Calculations on the RbCu₃O₂(0001) surface (P-3m1) with DFT-r2SCAN yield an ionization energy of 2.24 eV.
With DD-r²SCANH with spin-orbit coupling, we obtain for MgZn₇Te₈ (F-43m) a computed band gap of 2.31 eV.
Calculations on the CaPr₂ErZn₂(001) surface (P4/mmm) with DFT-r2SCAN yield a surface energy of 0.60 J/m².
Calculations on MnNb₃S₆ (P6₃22) with DFT-r2SCAN yield a largest atomic moment of 4.13 μB, a magnetisation of 0.27 T, a size of the spin polarisation at Fermi level of 54 % and a lead of parallel spins over the best other order of 13 meV per magnetic atom.
Calculations on CaAu₂Si₂ (I4/mmm) with DFT-r2SCAN yield a phonon-limited resistivity at 300 K of 13.5 μΩ cm.
Calculations on Er2HfS5 (C2/m) with DFT-r2SCAN yield a shear modulus of 27 GPa and a Young's modulus of 68 GPa.
With DFT-r2SCAN, we obtain for the (311) surface of Lu2MgO4 (Fd-3m) a surface energy of 1.40 J/m².
With Boltzmann equation in r²SCAN+rVV10, with Sb's mass set to 209, we obtain for Li₅SrMgBi₂Sb (R3m) (temperature: 300, mass of: Sb, mass: 209.0) (remark: relaxed again to a volume 9% larger than its try's) a share of the lattice thermal conductivity that is tunnelling between modes at 300 K by the Boltzmann equation in r2SCAN, with one element's mass changed of 11.57 %, a share of the heat-carrying phonons' scattering that is by four-phonon collisions at 300 K by the Boltzmann equation in r2SCAN, with one element's mass changed of 21.5 %, a free path beyond which half of the heat is carried at 300 K by the Boltzmann equation in r2SCAN, with one element's mass changed of 29.5 nm, a lattice thermal conductivity along a at 300 K by the Boltzmann equation in r2SCAN, with one element's mass changed of 1.93 W/(m K), a lattice thermal conductivity along b at 300 K by the Boltzmann equation in r2SCAN, with one element's mass changed of 1.93 W/(m K) and a lattice thermal conductivity along c at 300 K by the Boltzmann equation in r2SCAN, with one element's mass changed of 1.33 W/(m K).
With r²SCAN+rVV10, we obtain for Tl3NbSe4 (I-43m) a formation energy of -0.68 eV per atom.
With r²SCAN+rVV10, we obtain for the (010) surface of GaSb3O6 (P21/c) a surface energy of 0.44 J/m².
Calculations on BaZn(BO₃)F (P-6) with DFT-r2SCAN yield a static dielectric constant of 9.8.
With DFT-r2SCAN, we obtain for ThMgAsN (R-3m) a bulk modulus of 93 GPa.
Calculations on KBiP₂S₆ (R3) with DFT-r2SCAN yield a volume of 28.0 Å³ per atom. In the lab, KBiP2S6 (P21) shows a volume of 24.25 Å³/atom (293 K, diffraction).
Calculations on Cs3NiO3 (C2/m) with r²SCAN+U yield a density of 5.20 g/cm³ and an energy above competing phases of 9 meV/atom.
Calculations on HfTeS (P-3m1) with DFT-r2SCAN yield a volume of 27.6 Å³ per atom.
With r²SCAN+rVV10, we obtain for wurtzite CdSe (P63mc) (temperature: 300) a lattice thermal conductivity in its best direction at 300 K by the Boltzmann equation in r2SCAN of 5.56 W/(m K), a mean lattice thermal conductivity with one isotope of each element at 300 K by the Boltzmann equation in r2SCAN of 5.31 W/(m K), a share of the heat-carrying phonons' scattering that is by four-phonon collisions at 300 K by the Boltzmann equation in r2SCAN of 44.8 %, a free path beyond which half of the heat is carried at 300 K by the Boltzmann equation in r2SCAN of 69.3 nm, a lattice thermal conductivity along a at 300 K by the Boltzmann equation in r2SCAN of 5.04 W/(m K) and a lattice thermal conductivity along b at 300 K by the Boltzmann equation in r2SCAN of 5.04 W/(m K). Experimentally, CdSe (P63mc) has a thermal conductivity of 6.2 W/(m K) (hexagonal, point group 6mm, single crystal, in the basal plane, 293 K).